We ran HSE06 on CuScBaSe3(010) surface (space group P21/m) (film thickness 8.0 Å) and found that its surface energy is 0.5 J/m2.
When a Cl_S center (site 1 of 2) in Pt3SnS4Se4 (space group P-3m1) (on 1 of 16 sublattice sites) is calculated with r2SCAN+D3(BJ), the substitution energy is 0.7 eV.
When ZnSr4Ba (space group P4/mmm) is calculated with r2SCAN+SOC, the formation energy is 0.0 eV/atom.
We ran MACE-MPA-0 (machine-learned potential) on Zr5HfC4(100) surface (space group C2/m) (film thickness 6.9 Å) and found that its surface energy is 1.6 J/m2.
We ran GGA-PBEsol on Zn2RuSc2(101) surface (space group I4/mmm) (film thickness 12.6 Å) (remark: doubtful) and found that its density of states within about 0.2 eV of the Fermi level is 0.447 states/eV per atom.
We ran LDA on TiScO(110) surface (space group P4/nmm) (film thickness 8.9 Å) (remark: doubtful: it includes the strain energy of another functional's geometry) and found that its surface energy is 1.8 J/m2.
When Ni4GdAs2(100) surface (space group P42/mnm) (film thickness 7.2 Å) is calculated with HSE06, the computed band gap is 0.0 eV.
We ran GGA-PBEsol on Ag3K3SbAs (space group R3m) and found that its volume is 28 Å³/atom.
When a film, in (001) orientation, of Al5Se8 (≈10-Å-thick layer) is calculated with TM, the density of states within about 0.2 eV of the Fermi level is 0.333 states/eV per atom.
We ran MACE-MPA-0 (machine-learned potential) on a V_Sr[0] center in InSr3O (space group Pm-3m) (vs. pure elements, 40 atoms/cell) and found that its formation energy is 1.5 eV.
When Ti2Ge(101) surface (space group I4/mcm) (film thickness 15.6 Å) is calculated with r²SCAN, the density of states within about 0.2 eV of the Fermi level is 0.629 states/eV per atom.
We ran vdW-DF-cx on Rh3W (space group P63/mmc) and found that its density of states within about 0.4 eV of the Fermi level is 0.714 states/eV per atom.
When Rb2BaCd2Se4 (space group C2/m) is calculated with HSE06, the volume is 35 Å³/atom.
We ran TASK on a nanosheet of SnNaBr3 (space group Cmc21) (1-layer-thick film) and found that its computed smallest direct gap is 3.783 eV.
We ran MEAM (force field) on Fe3Pt (space group P63/mmc) and found that its volume is 13 Å³/atom. In experiments on Fe3Pt (Pm-3m), the volume is 14.49 Å³/atom (diffraction).
We ran HSE06 on a neutral Te interstitial in Zn2SeTe (space group P3m1) (36-atom cell, from the pure elements) and found that its formation energy is 2.3 eV.
We ran GGA-PBEsol on a Ge_Ga center (site 2 of 2) in Al3Ga4Sb7 (space group R3) (on 1 of 8 sublattice sites) and found that its substitution energy is 1.1 eV.
We ran HSE06 on BiKSeTe(11-20) surface (space group R3m) (film thickness 8.7 Å) and found that its computed smallest direct gap is 2.268 eV.
When a V_C[0] center in SnTi4C2Se (space group P-6m2) (vs. pure elements, 32 atoms/cell) is calculated with vdW-DF2 (remark: doubtful: it includes the strain energy of another functional's geometry), the formation energy is 3.0 eV.
We ran r2SCAN+D3(BJ)-ATM on Zr4HfSe7Te3 (space group P3m1) (remark: doubtful: the average over energy may be far from the value at the Fermi level itself, and can even change the other way) and found that its density of states within about 0.4 eV of the Fermi level is 0.196 states/eV per atom.
We ran LDA on the (100) surface of BiMnO3 (space group Pnma) (11.2 Å film) (remark: doubtful: it includes the strain energy of another functional's geometry) and found that its surface energy is 1.2 J/m2.
When CuNi3 (space group P4/mmm) is calculated with HSE06, the magnetic moment is 0.5 μB/atom.
When Pd2Pt8Rh(001) surface (space group C2/m) (film thickness 11.9 Å) is calculated with HSE06, the work function is 5.2 eV.
When a S_N center in MoTi4C4N (space group R-3m) (on 1 of 4 sublattice sites) is calculated with r2SCAN-L, the density of states within about 0.4 eV of the Fermi level is 0.388 states/eV per atom.
We ran GGA-PBEsol on ZnCaBa (space group P4/nmm) and found that its lowest optical phonon at the zone centre (negative if imaginary) is 33.19 cm⁻¹.
When CoCuS2(11-20) surface (space group R-3m) (film thickness 8.3 Å) is calculated with GGA-PBEsol, the surface energy is 0.8 J/m2.
We ran GGA-PBEsol on a (010) film of Y7Pd2S2 (about 15 Å thick (on the ordered crystal's own axes), with Bi for the outermost Y) and found that its work function is 4.4 eV.
When Ir2LaMgGe2(10-10) surface (space group P-3m1) (film thickness 3.7 Å) is calculated with r²SCAN, the surface energy is 1.4 J/m2.
We ran HSE06 on the (010) surface of Ge2Bi2Se5 (space group Cm) (8.6 Å film) and found that its ionization potential is 4.9 eV.
When a Pb_Ge center in Be2Ge2PAs3 (space group C2) (on 1 of 8 sublattice sites) is calculated with r²SCAN, the substitution energy is 1.0 eV.
We ran LAK on an Ir_Hf center in HfCo2Si2 (space group I4/mmm) (doped with 11.1% iridium) and found that its density of states within about 0.4 eV of the Fermi level is 0.444 states/eV per atom.
When a sheet of Sb4STe5 (space group Cm) (2 layers) is calculated with HSEsol (remark: doubtful), the ionization potential is 4.8 eV.